Q: What does r²SCAN give for Li$_{2}$EuGeS$_{4}$ in I$\bar{4}$2m, No. 121?
A: The mean atomic volume is 20.6 Å^3/atom.

Q: What does r²SCAN give for a (010) slab of KCl$_{2}$ in C2/m, No. 12 (6.5 Å thick film)?
A: The ionization energy is 5.79 eV.

Q: What does r²SCAN give for a (100) slab of Fe$_{2}$PdAl$_{2}$B$_{2}$ in Cmmm, No. 65 (5.8 Å thick film)?
A: The magnetization M is 0.60 μB per atom.

Task: estimate the AM05 result for a (11$\bar{2}$0) slab of ordered In$_{0.5}$Ga$_{0.5}$S$_{0.25}$Te$_{0.75}$ in R3m, No. 160 (6.2 Å thick film).
Answer: ionization energy 4.56 eV

Task: estimate the HSE06 result for a (100) slab of Li$_{2}$BaSiTe$_{4}$ in I$\bar{4}$2m, No. 121 (3.7 Å thick film).
Answer: average nearest-neighbour interatomic distance 2.697 Å, z$_{max}$ − z$_{min}$ of the slab's atomic positions 2.741 Å and shortest interatomic distance d$_{min}$ 2.538 Å

Task: estimate the HISS result for the (10-11) surface of Ir3Sn4 in R-3m (3.6 Å film).
Answer: density of states within about 0.2 eV of the Fermi energy 0.529 states/eV per atom

Q: What does HSE06 give for the point defect $\mathrm{V_{Pd}}^{×}$ in Zr$_{4}$PdAu in P4/mmm, No. 123 (supercell of 24 atoms)?
A: The density of states within about 0.4 eV of the Fermi energy is 0.537 states/eV per atom.

Q: What does r²SCAN give for the point defect $\mathrm{Sn_{Al}}$ in Sc$_{9}$ZrAl$_{2}$ in P4/mmm, No. 123 (substituted fraction x = 1/4)?
A: The length of lattice vector a is 4.475 Å, the length of lattice vector c is 13.66 Å, the average bond length at the dopant site (12 nearest neighbors) is 3.194 Å and the relative variation of the volume per atom is 0.889 %.

Task: estimate the r²SCAN result for the point defect $\mathrm{Ga_{Mn}}^{×}$ in TaMn$_{4}$Ga in F$\bar{4}$3m, No. 216 (supercell of 24 atoms) (remark: doubtful).
Answer: density of states within about 0.4 eV of the Fermi energy 0.781 states/eV per atom, near-E$_{F}$ spin polarization 5.96 %, net μ$_{spin}$ per cell 15.12 μB and largest on-site spin moment 2.142 μB

Task: estimate the r²SCAN result for Al substituting for Zn in Mg5Zn in Pmmm (1 in 12).
Answer: density of states within about 0.4 eV of the Fermi energy 0.363 states/eV per atom

Task: estimate the MACE-MPA-0 (machine-learned potential) result for dicalcium silicate in C2/c, No. 15.
Answer: mean atomic volume 14.1 Å^3/atom
In experiments on Ca2SiO4 (P21/c), the volume is 12.32 Å³/atom (diffraction).

Q: What does r2SCAN+rVV10 give for Ba$_{2}$Pd$_{6}$AuB in R$\bar{3}$m, No. 166?
A: The density of states within about 0.4 eV of the Fermi energy is 0.245 states/eV per atom.

Q: What does PBEsol give for the point defect $\mathrm{Hf_{Ti}}$ (next to 2 Ir and 6 Ru) in Ti$_{6}$Ru$_{5}$Ir in Immm, No. 71 (substituted fraction x = 1/12) (remark: doubtful: it relaxed to a cell whose proportions differ from the given one's by over 8%)?
A: The substitution energy E$_{sub}$ is 0.27 eV.

Task: estimate the PBEsol result for a (100) slab of NpOS in P4/nmm, No. 129 (9.4 Å thick film).
Answer: average nearest-neighbour interatomic distance 2.375 Å, z$_{max}$ − z$_{min}$ of the slab's atomic positions 8.652 Å and shortest interatomic distance d$_{min}$ 2.098 Å

Task: estimate the HISS result for KH$_{3}$Cu$_{2}$P$_{2}$O$_{8}$F$_{2}$ in C2/m, No. 12.
Answer: calculated HOMO-LUMO gap 5.210 eV and largest on-site spin moment 0.829 μB

Task: estimate the mBEEF result for PdPtGe in P63mc.
Answer: calculated bandgap energy 0.00 eV

Task: estimate the r²SCAN result for a film with its surfaces parallel to the (010) planes of NiV$_{2}$Se$_{4}$ (~8 Å thick, outermost Se replaced by Te) (remark: doubtful).
Answer: ionization energy 5.01 eV

Q: What does PBEsol give for Ba$_{2}$Mg$_{3}$AlGe$_{4}$ in P$\bar{4}$m2, No. 115?
A: The formation enthalpy is -0.46 eV per atom.

Task: estimate the PET-MAD-S 1.6 (machine-learned potential) result for a neutral Sc vacancy (next to 2 Ir) in Sc2IrPtIn4 in Amm2 (24-atom cell, from the pure elements).
Answer: formation enthalpy 2.54 eV

Task: estimate the HSE06 result for the point defect $\mathrm{Te_{I}}$ (site 1 of 2) in KScTl$_{2}$I$_{6}$ in R3, No. 146 (substituted fraction x = 1/18).
Answer: substitution energy E$_{sub}$ 1.93 eV

Q: What does PBEsol give for SiGe8C in Cm?
A: The calculated bandgap energy is 0.00 eV.

Task: estimate the r²SCAN result for a (110) slab of ordered PdGe$_{0.5}$Si$_{0.5}$ in P4mm, No. 99 (4.8 Å thick film).
Answer: density of states within about 0.2 eV of the Fermi energy 0.158 states/eV per atom

Task: estimate the optB86b-vdW result for Ag$_{4}$Pd$_{2}$InSb in Immm, No. 71 (remark: doubtful: it includes the strain energy of another functional's geometry).
Answer: formation enthalpy -0.11 eV per atom

Q: What does ωB97X give for the point defect $\mathrm{Pd_{Sn}}$ in 4H-tin disulfide (substituted fraction x = 1/8)?
A: The calculated largest spacing between adjacent energy levels near the Fermi level is 6.010 eV and the calculated HOMO-LUMO gap is 6.010 eV.
When undoped SnS2 (4-layer polytype, P63mc) is measured, the band gap is 2.22 eV (optical absorption).

Q: What does optPBE-vdW give for a (010) slab of CsK$_{2}$Cl$_{3}$ in Immm, No. 71 (6.6 Å thick film)?
A: The ionization energy is 6.11 eV.

Q: What does HISS give for a (010) slab of Bi$_{2}$AsS$_{2}$ in C2/m, No. 12 (4.0 Å thick film)?
A: The ionization energy is 5.52 eV.

Task: estimate the r²SCAN result for the (100) surface of Ba2TaS2Se2 in I4/mmm (11.9 Å film).
Answer: average nearest-neighbour interatomic distance 2.696 Å, z$_{max}$ − z$_{min}$ of the slab's atomic positions 9.897 Å and shortest interatomic distance d$_{min}$ 2.250 Å

Q: What does PBEsol give for a (010) slab of CoNi$_{2}$Se$_{4}$ in C2/m, No. 12 (3.6 Å thick film)?
A: The work function Φ is 4.78 eV.

Task: estimate the r²SCAN result for the point defect $\mathrm{As_{Ge}}$ (site 1 of 3) in Si$_{8}$C$_{5}$Ge$_{3}$ in Cm, No. 8 (substituted fraction x = 1/6).
Answer: density of states within about 0.4 eV of the Fermi energy 0.123 states/eV per atom

Q: What does PBEsol+DMFT give for CoCu$_{5}$Al$_{4}$ in C2/m, No. 12?
A: The largest persistent d-electron local moment in the paramagnet is 0.723 μB, the max. d-shell μ$_{inst}$ is 1.521 μB and the mass enhancement factor is 1.655.

Task: estimate the HSE06 result for cesium dibromoiodide in R$\bar{3}$m, No. 166.
Answer: calculated bandgap energy 3.02 eV

Task: estimate the PBEsol result for WTiSiC$_{3}$ in P3m1, No. 156.
Answer: density of states within about 0.4 eV of the Fermi energy 0.373 states/eV per atom